* Ge5C (P3m1): GFN1-xTB (tight binding) mean atomic volume 20.6 Å³/atom
* tungsten(IV) oxide (Fm-3m, cubic), biaxially strained by -0.5% in the (001) plane: DFT-PBEsol mean atomic volume 9.7 Å³/atom; vs observed: unstrained WO2 (P21/c): volume = 11.09 Å³/atom (diffraction)
* Na4Mg2Zn2Sb3As (Fmm2, orthorhombic): PET-OMAD-S (machine-learned potential) mean atomic volume 26.1 Å³/atom
* Sr5Se3STe (Cm): DFT-PBEsol mean atomic volume 30.4 Å³/atom
* K2InBiIBr5 (P1, triclinic): DFT-PBEsol mean atomic volume 38.8 Å³/atom
* SrRuGa (P4/nmm, tetragonal): optB86b-vdW mean atomic volume 23.3 Å³/atom
* rock-salt magnesium selenide, uniaxial strain ε = -1% along [111]: DFT (LDA) mean atomic volume 20.0 Å³/atom
* PdAuZn (Cm): PET-OMat-S (machine-learned potential) mean atomic volume 15.8 Å³/atom
* Ti2RhCuAl2 (P-6m2): HSEsol+SOC mean atomic volume 14.2 Å³/atom
* SrGeNb2O8 (C2/m, monoclinic): mBEEF mean atomic volume 15.4 Å³/atom
* TiIrGe (P-6m2, hexagonal): r²SCAN+rVV10 mean atomic volume 14.8 Å³/atom
* NiAuIn (Imma, orthorhombic), uniaxial strain ε = +2% along [010]: OFR2 mean atomic volume 18.1 Å³/atom
* CrB-type scandium monosilicide: HSEsol mean atomic volume 17.6 Å³/atom
* τ-manganese aluminum (P4/mmm, tetragonal), uniaxial strain ε = -1% along [100]: DFT-r2SCAN mean atomic volume 13.4 Å³/atom
* Nowotny–Juza LiMgAs: DFT (LDA) mean atomic volume 18.8 Å³/atom
* La2Rh2Ag (P2/m, monoclinic), biaxially strained by -2.4% in the (001) plane: PET-MAD-S 1.6 (machine-learned potential) mean atomic volume 22.6 Å³/atom